Computed values

Crystal; Space group; Case; Method; Result; observed
MgCu2-type BaPt2; -; copper on the platinum site, 1/16 substitution; r²SCAN; "unit-cell parameter a 7.982 angstrom; ⟨dNN⟩ (dopant site, 6-fold coordination) 2.760 angstrom; relative change in volume per atom -0.286 %"; -
hexagonal Hf4AuGeN2; P-6m2, No. 187; neutral gold vacancy, calculated in a cell of 32 atoms; GGA-PBEsol; DOS within ~0.4 eV of EF 0.432 states/eV per atom; -
monoclinic Cu5Co2PtNi6; Cm, No. 8; -; PET-OMat-S (machine-learned potential); Debye temperature from elastic constants 376.4 K; -
Mg4TeS3; Cm; -; HSE06; "average nearest-neighbor distance around Te (CN = 4) 2.704 angstrom; average nearest-neighbor distance around S (CN = 4) 2.486 angstrom"; -
tetragonal Mg2Rh; I4/mmm, No. 139; -; r²SCAN; volume 16.8 Å³/atom; -
Ga9NAs8; P31m; neutral As vacancy (site 3 of 3), 36-atom cell; HSE06; "calculated largest spacing between adjacent energy levels near the Fermi level 0.264 eV; calculated highest occupied to lowest unoccupied eigenvalue gap 0.000 eV"; -
BaLaAgS3; P21/m; (010) surface, 8.5 Å film; HSE06; γ_surf 0.71 J/m²; -
tetragonal MgY4Rh5; P4/mmm, No. 123; hafnium on the yttrium site (14-fold site), 1/16 substitution; HSE06; substitution energy E_sub -0.26 eV; -
HfTiCu3; P4/nmm; (100) surface, 9.5 Å film; LDA; workfunction 3.68 eV; -
Ba2AgSi; -; thin (11-20)-oriented layer, roughly 9 angstroms thick, using the ordered phase's crystallographic axes, outermost silver atoms replaced by zinc; GGA-PBEsol; "mean distance to the closest neighbouring atom 2.862 angstrom; geometric thickness (center to center of the outermost atoms) 6.847 angstrom; distance from a substituted site to the nearest host atom in the film 2.382 angstrom"; -
tetragonal Sr4IrAu (101) surface; P4/mmm, No. 123; 8.5 Å thick; r²SCAN; DOS within ~0.2 eV of EF 0.420 states/eV per atom; -
Ba2CdTeO6; R-3; neutral Cd-on-Ba antisite, 30-atom cell; r²SCAN+D3(BJ); "calculated largest spacing between adjacent energy levels near the Fermi level 1.734 eV; calculated highest occupied to lowest unoccupied eigenvalue gap 1.734 eV"; undoped Ba2CdTeO6 (I4/m): band gap 3.3 eV (powder, diffuse reflectance)